Calculated properties

HfO2 in Pca21, -1% biaxial strain in the (001) plane | PET-MAD-S 1.6 (machine-learned potential) | volume 11.0 Å³ per atom; vs observed: unstrained HfO2 (P21/c): volume 11.53 Å³/atom (diffraction)
Si5C7 in Cm, no. 8, (010) plane strained biaxially by -1% | r2SCAN | volume 10.3 Å³ per atom
LiAg2Al in Fm-3m, no. 225 | PET-MAD-S 1.6 (machine-learned potential) | volume 15.6 Å³ per atom; vs observed: volume 15.74 Å³/atom (diffraction)
PbSi5Ge6 in P3m1, no. 156, +1% [0001] uniaxial strain | SevenNet-l3i5 (machine-learned potential) | volume 23.7 Å³ per atom
Cd2ZnS3 in I-4m2, no. 119 | PET-OMat-S (machine-learned potential) | volume 24.0 Å³ per atom
GeF2 in Pnma, +3% biaxial strain in the (010) plane | PBE+D3(BJ) | volume 17.2 Å³ per atom; vs observed: unstrained GeF2 (P212121): volume 16.73 Å³/atom (diffraction)
BiS2 in C2/m, no. 12 | r2SCAN+D4 | volume 24.1 Å³ per atom
Ga2AlP3 in P3m1, no. 156, (0001) plane strained biaxially by +2.4% | PBE+D4 | volume 20.9 Å³ per atom
Cu6InBi in Pmm2 | LDA | volume 14.1 Å³ per atom
CeBa2NbO6 in P4/mmm | SevenNet-l3i5 (machine-learned potential) | volume 16.3 Å³ per atom
Cd4PTe2Br in Pmm2, no. 25, +0.8% [100] uniaxial strain | PW91 | volume 33.8 Å³ per atom
tetragonal PbTiO3 | PBEsol (remark: doubtful: it relaxed to a cell whose proportions differ from the given one's by over 8%) | volume 12.7 Å³ per atom; vs observed: volume 12.68 Å³/atom (298 K, diffraction)